Calculated properties

PET-OMat-S (machine-learned potential) run on TaNbV2N4 (#25), biaxially strained by +3% in the (001) plane finished: average volume per atom = 10 Å³ per atom
DFT-PBEsol run on Nb2W2CN3 (Cmmm) finished: average volume per atom = 10 Å³ per atom
DFT (LDA) run on HfV (#187) finished: net magnetization = 0.5 μ_B/atom
GFN1-xTB (tight binding) run on InGa5As6 (#25), [001]–[100] shear strain: +2.25% finished: strain energy = 1.235 meV/atom, shear stress = 0.745 GPa
DFT (LDA) run on Mo2Re2S5Se3 (#6), uniaxial [010] strain of +1.6%, laterally clamped finished: density of electronic states g(E) within roughly 0.4 eV on either side of the Fermi level = 0.458 states/eV per atom
DFT-PBEsol run on cubic Laves phase ScAl2, biaxially strained by +4.5% in the (001) plane finished: average volume per atom = 19 Å³ per atom
GFN1-xTB (tight binding) run on Ga3Al3P5As (#25), under uniaxial strain of -1% in the [100] direction finished: average volume per atom = 22 Å³ per atom
vdW-DF-cx run on Ba2ZrPbO6 (#123), keeping the Ba2ZrTiO6 lattice finished: computed minimum direct energy gap = 2.647 eV
r²SCAN+D3(BJ) run on Ca2Pb (Fm-3m) (remark: doubtful: it includes the strain energy of another functional's geometry) finished: E_f = -0.7 eV/atom [lab value: Ca2Pb (Pnma): formation enthalpy = -215.6 kJ/mol]
HSE03 run on Ba2RuNbO6 (#123), under uniaxial strain of +2% in the [110] direction finished: net magnetization = 0.1 μ_B/atom
SCAN run on strontium hafnate (#74), biaxially strained by +1.5% in the (001) plane finished: computed bandgap energy = 4.4 eV [lab value: unstrained SrHfO3 (cubic perovskite, Pm-3m): band gap = 6.1 eV]
DFT-PBE run on WMo7 (#10) finished: unit-cell parameter a = 2.740 Å, lattice parameter b = 8.943 Å, c lattice constant = 5.242 Å, density = 11.23 g/cm^3, mean nearest-neighbour (NN) spacing = 2.736 Å, β angle of the conventional unit cell = 100.0 °
AM05+U run on CuGaSSe (#9), biaxially strained by -2.4% in the (100) plane finished: average volume per atom = 19 Å³ per atom
HSE06@PBE run on Sn6SiO8 (#186), uniaxial [0001] strain of +1%, laterally clamped finished: computed minimum direct energy gap = 2.601 eV
GFN1-xTB (tight binding) run on HfTi3O8 (#12), biaxially strained by +2% in the (100) plane (remark: doubtful) finished: average electron effective mass = 1.34 m₀
DFT-PBEsol run on FeCoPtNi (Pmmm), +2% uniaxial strain along [010], other dimensions held finished: computed bandgap energy = 0.0 eV
DFT-PBE run on scandium mononitride (#216), keeping the InN lattice finished: computed bandgap energy = 2.4 eV [lab value: unstrained ScN (Fm-3m): band gap = 0.9 eV]
mBJ run on MnTiO3 (R3c), +3% biaxial strain in the (0001) plane finished: net magnetization = 0.0 μ_B/atom
DFT-PBEsol run on Au3Ga (#221) finished: density of electronic states g(E) within roughly 0.2 eV on either side of the Fermi level = 0.372 states/eV per atom, mean Fermi speed = 9.055 10⁵ m/s, Voigt–Reuss–Hill shear modulus = 11.88 GPa, Hill Young's modulus E_H = 34.72 GPa, elastic stiffness constant C12 = 141.5 GPa, elastic stiffness constant C44 = 14.17 GPa
DFT-PBE run on ZrTiSi4 (Amm2) finished: largest Ti–ligand distance in the first coordination shell = 2.799 Å
DFT-PBEsol run on In3Ga2AlP6 (#156) finished: E_f = -0.3 eV/atom
DFT-PBEsol run on D03 Fe3Ga finished: density = 8.520 g/cm^3, mean nearest-neighbour (NN) spacing = 2.467 Å, unit-cell parameter a = 5.698 Å, mean distance d_avg of the 8 nearest atoms from the Ga site = 2.467 Å [lab value: a = 5.812 Å]
DFT (LDA) run on In3Ga5Te3Se5 (#156), biaxially strained by -1.5% in the (0001) plane finished: computed bandgap energy = 0.0 eV
LAK run on Au4AgPdSn2 (#160) (remark: doubtful: it includes the strain energy of another functional's geometry) finished: E_f = 0.1 eV/atom